Simulation summary

We ran r2SCAN on Cs2PtHg (P-3m1) and found that its volume is 40.9 Å3/atom.
We ran r2SCAN+U on NH4Fe(HAsO4)2 (P-1) and found that its volume is 9.9 Å3/atom. In the lab, it shows a volume of 10.08 Å³/atom (298 K, diffraction).